Benchmark for chalcopyrite ZnGeP2 (I-42d)

Bulk modulus: calculated: AM05, under hydrostatic pressure 80.8 GPa; PBE0 84.5 GPa; PBEsol, under hydrostatic pressure 83.4 GPa; revTPSS 80 GPa; PBEsol 83.34 GPa; vdW-DF2, under hydrostatic pressure 58.8 GPa; r2SCAN 84.38 GPa; HSE06 83.06 GPa; r²SCAN+D3 87.7 GPa; RPBE, under hydrostatic pressure 68.2 GPa; LDA 89 GPa; PBEsol, Reuss's bound at 300 K, on the crystal relaxed again in that 81 GPa; OFR2 81.7 GPa; vdW-DF-cx 81.4 GPa | experiment: 79 GPa (energy-dispersive x-ray diffraction in a diamond anvil cell)
Thermal expansion at 300 K: calculated: r²SCAN, quasi-harmonic to first order 6.4 10⁻⁶/K; r2SCAN 6.4 10⁻⁶/K; PBEsol 5.316 10⁻⁶/K; a learned potential, quasi-harmonic to first order, on a structure that the potential relaxed and DFT didn't 5.5 10⁻⁶/K; PET-OMAD-S (machine-learned potential) 4.681 10⁻⁶/K | experiment: 7.8 10⁻⁶/K (tetragonal, single crystal, along a); 5 10⁻⁶/K (tetragonal, single crystal, along c)
Direct gap: calculated: LDA 1.20 eV; PBEsol 1.25 eV; GW (G0W0 from r²SCAN) 2.00 eV; revPBE+D3 1.39 eV; r²SCAN+D3 1.59 eV; LAK, on the r²SCAN structure 2.01 eV; HSE06 2.04 eV; r²SCAN0, on the r²SCAN structure 2.82 eV; LDA (VWN) 1.23 eV; HSE06, on the r²SCAN structure 2.04 eV; PBE 1.18 eV; r2SCAN 1.63 eV; GLLB-SC 2.17 eV; WC 1.27 eV | experiment: 2.34 eV (smallest direct gap, chalcopyrite, 298 K, at Gamma); 2.37 eV (smallest direct gap, chalcopyrite, 300 K, A transition, pseudodirect material); 2.39 eV (smallest direct gap, 300 K, reflectance spectra)